DFT results

formula; symmetry; theory; result; observed
hexagonal ZrAu3Al2; P63/mmc; r²SCAN; electronic density of states at the Fermi level N(E_F) 0.44 per eV per atom; -
tetragonal ReOF3; P42/mnm; r2SCAN+rVV10; "C_abs/V of a small sphere in water (400–700 nm) 17 μm²/μm³; C_abs/V of a small sphere in water (700–1350 nm) 6.8 μm²/μm³"; -
rhombohedral CaLaMg2Ag4; R-3m; r²SCAN; "plasma energy 4.00 eV; root mean square (RMS) electron velocity on the Fermi surface 5.16 ×10⁵ m/s; product of resistivity and mean free path 17.3 ×10⁻¹⁶ Ω m²; plasma frequency along the direction where it is lowest 3.81 eV; maximum Drude plasma frequency 4.36 eV; product of bulk resistivity and mean free path (ρ_0λ) along the optimal axis 14.8 ×10⁻¹⁶ Ω m²"; -
tetragonal Ca4PtBiO; I4mm; r2SCAN+rVV10; E_f -1.6 eV atom⁻¹; -
tetragonal HfTa5Mo4; P4/mmm; r²SCAN; ρ × λ (worst axis) 19.3 ×10⁻¹⁶ Ω m²; -
orthorhombic Ba2PdSi3; Fmmm; r²SCAN; "rigidity modulus 34.9 GPa; Young's modulus 88.2 GPa; negative ratio of transverse to axial strain 0.26; theoretical density 5.01 g/cm³; bulk modulus of elasticity 61.5 GPa; universal anisotropy index A^U 0.25"; -
tetragonal Pd2AgGa2; P4/mbm; r²SCAN; "absorptive part of the interband relative permittivity at 3 eV 12; absorptive part of the interband relative permittivity at 5 eV 6.1"; -
monoclinic MgCoZn12; C2/m; r²SCAN; "mean Bader atomic volume of magnesium 5.9 Å^3; mean Bader atomic volume of cobalt 14.5 Å^3; mean Bader atomic volume of zinc 14.9 Å^3"; -
Cm3Os2O10; P-1; r²SCAN; "average QTAIM atomic volume of Cm 16.6 Å^3; mean Bader atomic volume of osmium 9.8 Å^3; mean Bader atomic volume of oxygen 11.9 Å^3"; -
triclinic BaCu2(PO4)2; P-1; r2SCAN+U; E_f -2.3 eV atom⁻¹; -
calcite lutetium borate; R-3c; r²SCAN; atomic volume 11 Å³/atom; volume = 11.31 Å³/atom (diffraction)
orthorhombic LaNi8P5; Pmmn; r²SCAN; "La 5d orbital occupancy per atom 2.4; normalized first moment of the occupied La 5d projected density of states about E_F -3.59 eV; La 4f orbital occupancy per atom 0.3; normalized first moment of the occupied La 4f projected density of states about E_F -2.01 eV; Ni 3d orbital occupancy per atom 8.9; normalized first moment of the occupied Ni 3d projected density of states about E_F -2.62 eV"; -
monoclinic La6RhCl11; C2/m; r2SCAN+rVV10 shifted to the HSE06 gap; "long-wavelength refractive index 2.47; ε_inf 6.09; n(589 nm) 2.26; optical anisotropy Δn in the long-wavelength limit 0.270; refractive-index anisotropy at 589 nm 0.738; threshold energy for direct absorption of 1 per micrometer 1.48 eV"; -
tetragonal SmRu4Sn6; I-42m; r²SCAN; average interband contribution to Im(ε) in the 800–2500 nm range 15; -
YCu2; Imma; r²SCAN; "real dielectric function ε_1(633 nm) -14; dielectric loss factor ε″ at 633 nm wavelength 12"; -
monoclinic Mn6O11F; Cm; r2SCAN+U; E_f -1.9 eV atom⁻¹; -
YMgAlS4; Imma; r2SCAN shifted to the HSE06 gap; "calculated absorption onset relative to the band gap 1.01 eV; threshold energy for direct absorption of 10 per micrometer 4.15 eV; direct optical absorption coefficient α at λ = 589 nm 0.00 per μm; maximum theoretical PV efficiency for a 0.5-micrometer-thick absorber (direct absorption only) 7.7 %"; -
cubic Fr3FeF6; Fm-3m; r2SCAN+U; "first-neighbor distance r(Fe–F) 1.95 Å; first-neighbor distance r(Fr–F) 2.87 Å"; -
BiZnF5; P21/c; r2SCAN shifted to the HSE06 gap; "index of refraction at 589 nm for light polarized 32° from the c-axis 1.65; refractive index n along [010] at λ = 589 nm 1.66; index of refraction at 589 nm along a principal axis tilted 37° from a 1.68"; -
LaRhSe3; Pnma; r2SCAN with spin–orbit coupling; "spin-orbit-induced spin splitting in the valence band 0.00 meV; α (VB spin splitting) 0.00 eV Å; CB spin splitting 0.00 meV; spin-splitting parameter α of the conduction band 0.00 eV Å"; -
AmHf(BO3)2; R-3c; r²SCAN; "Am 6d orbital occupancy per atom 0.8; Am 6d-band center vs. VBM (occupied states) -6.99 eV; Am 5f orbital occupancy per atom 6.9; Am 5f-band center vs. VBM (occupied states) -0.10 eV; Hf 5d orbital occupancy per atom 1.7; Hf 5d-band center vs. VBM (occupied states) -7.90 eV"; -
monoclinic Cs7Cu6F19; P21/c; r2SCAN+U; atomic volume 18 Å³/atom; volume = 17.63 Å³/atom (diffraction)
triclinic C15H11NO2; P-1; r2SCAN+rVV10; "E_above_hull 185 meV/atom; atomization energy per atom 5.37 eV atom⁻¹; theoretical density 1.45 g/cm³"; -
monoclinic Ni2Rh2Zn; C2/m; r²SCAN; "saturation magnetization 0.46 T; DOS spin polarization at E_F -33 %"; -